compound	symmetry	system	functional	remark	result	measured
Cd3SSeTe(010)	No. 9	thickness t = 11.3 Å	LDA	doubtful: it includes the strain energy of another functional's geometry	surface energy σ 0.36 J m-2	-
LiRaFeF6	No. 149	neutral Ra interstitial (Ra_i), 27-atom host supercell	PBEsol+SOC	-	total magnetization of the cell 12.99 μ_B; maximum spin magnetic moment on a single atom 3.823 μ_B; maximum magnitude of the site-projected orbital moment 0.143 μ_B	-
Hg3Mg6Se4S2Te3	No. 8	-	HSE06	-	hole conductivity effective mass (directional harmonic mean) 0.269 m₀; formation energy referenced to the P3m1 phases of HgMg2Se2Te and HgMg2S2Te 0.130 meV per atom	-
BaMgAsF	-	(100) thin film, around 11 Å in thickness, indices relative to the ordered structure's axes	HSE06	-	E_vac − E_VBM 4.09 eV	-
La2AgSi3	Fmmm	Lu substituting for La (next to 4 Ag and 8 Si), 1 in 8	optB88-vdW	-	DOS near EF (about ±0.4 eV) 0.377 states/eV per atom	-
Ga6NAs4Sb	Cm	neutral Ga vacancy (site 3 of 6), 36-atom cell	PBEsol	-	DOS near EF (about ±0.4 eV) 0.143 states/eV per atom	-
In3BiTe2	I4/mmm	Ga substituting for In (next to 4 Bi and 2 Te), 1 in 15	r2SCAN	-	length of lattice vector a 4.408 Å; cell parameter along the c axis 18.60 Å; average nearest-neighbor distance at the 6-coordinate dopant site 3.057 Å; change in average atomic volume -0.987 %	-
RbHg2InTe4	No. 23	neutral vacant Rb site (VRb), 32-atom host supercell	r2SCAN	doubtful: the moment doesn't fit the electron count, so bands are partly filled on this k-mesh	calculated largest energy gap near the Fermi level 1.399 eV; calculated E_LUMO − E_HOMO 0.000 eV	-
In2Ga2PAs3	No. 38	In-site Ti (TiIn), substituted fraction x = 1/8	SevenNet-l3i5 (machine-learned potential)	-	energy of substitution -0.40 eV	-
Ti3CuPt2	No. 123	-	r2SCAN	-	mean atomic volume 14.9 Å^3/atom	-
FrRhF6	No. 148	-	PBEsol	-	isotropic aggregate VS 0.965 km/s; Debye temperature from elastic constants 121.1 K	-
In8P3As5	P3m1	Hg substituting for In (site 3 of 8), 1 in 24	LDA	doubtful	total magnetization of the cell 0.000 μ_B; maximum spin magnetic moment on a single atom 0.000 μ_B	-
ScZrTe	No. 129	Sc-site In (InSc), substituted fraction x = 1/8	HISS	-	DOS near EF (about ±0.4 eV) 0.565 states/eV per atom	-
AgGaOS(001)	No. 14	thickness t = 8.7 Å	PBEsol	-	⟨dNN⟩ 2.047 Å; film thickness (nucleus to nucleus) 8.201 Å; min. internuclear distance 1.744 Å	-
Ba2Pd6AlAs	No. 166	Al-site Ga (GaAl), substituted fraction x = 1/4	MACE-MPA-0 (machine-learned potential)	-	energy of substitution 0.24 eV	-
hafnium disilicide	No. 15	Hf-site Ni (NiHf), substituted fraction x = 1/10	PBEsol	-	length of lattice vector a 3.629 Å; lattice parameter b 14.37 Å; cell parameter along the c axis 3.618 Å; average nearest-neighbor distance at the 10-coordinate dopant site 2.711 Å; change in average atomic volume -0.888 %	-
SrTe3(100)	No. 113	thickness t = 11.6 Å	r2SCAN	-	surface energy σ 0.20 J m-2	-
alpha-germanium telluride	-	Ge-site Mo (MoGe), substituted fraction x = 1/16	r2SCAN	-	length of lattice vector a 4.185 Å; cell parameter along the c axis 10.89 Å; average nearest-neighbor distance at the 6-coordinate dopant site 2.928 Å; change in average atomic volume -1.752 %	-
WSSe	Pmma	-	HSE12s	-	calculated bandgap 1.35 eV	WSSe (P3m1): optical gap 1.89 eV (film, 1 layer, 4 K, reflectance contrast and photoluminescence)
WTi3O8	No. 71	-	HSE12s	-	maximum spin magnetic moment on a single atom 0.739 μ_B	-
Ni5Ge(010)	No. 65	thickness t = 5.2 Å	PBEsol+SOC	-	magnetization M 0.23 μB/atom	-
Fr2ScInBr6	No. 225	In-site Zn (ZnIn), substituted fraction x = 1/4	TM	doubtful: the moment doesn't fit the electron count, so bands are partly filled on this k-mesh	total magnetization of the cell 0.756 μ_B; maximum spin magnetic moment on a single atom 0.276 μ_B	-
GaAl5P6	No. 115	neutral vacant P site (VP) (site 2 of 3), 48-atom host supercell	TPSS	-	maximum spin magnetic moment on a single atom 0.050 μ_B	-
silicon monotelluride	No. 166	Si-site Al (AlSi), substituted fraction x = 1/14	BEEF-vdW	-	energy of substitution -0.71 eV	-